Formula, Space group, System, Functional, Remark, Result, measured
zircon-type CaCrO₄, -, -, r2SCAN+rVV10, -, V/N 13.4 Å^3/atom, volume = 13.89 Å³/atom (diffraction)
CeNiB₄, I4/mmm, -, r2SCAN+rVV10, "metallic, and in good metals electrons carry most of the heat", "Debye velocity vD 5.42 km s⁻¹; maximum sound velocity over all directions 8.57 km s⁻¹; lowest elastic wave velocity along any direction 4.65 km s⁻¹; Zac (polycrystalline) 51.9 MRayl; κ_min (Cahill, 300 K) 1.54 W m⁻¹ K⁻¹", -
6H-perovskite LiBa₃Ir₂O₉, -, -, r2SCAN, -, V/N 13.8 Å^3/atom, volume = 13.80 Å³/atom (diffraction)
BiAsO₄, I4₁/a, -, an optimally tuned hybrid (PBE-based), -, optimally tuned short-range exact-exchange fraction 24.8 %; spread of the WF selected for tuning 0.96 Å², -
W₅₄F, P4̄m2, spin-paired calculation, r2SCAN, -, ΔEf 0.05 eV atom⁻¹, -
Ti₆Ni₁₆Ge₇, Fm3̄m, "(110) face, spin-paired calculation", LDA, -, surface energy σ 2.18 J m⁻², -
LuAgSe₂, P2₁2₁2₁, neutral vacancy on the Se sublattice (V_Se), r2SCAN+rVV10, -, change in total cell magnetization due to one vacancy 0.00 μ_B, -
Zn16Si16Sb31P, C2, -, HSEsol, -, total magnetic moment per atom 0.00 μB/atom, -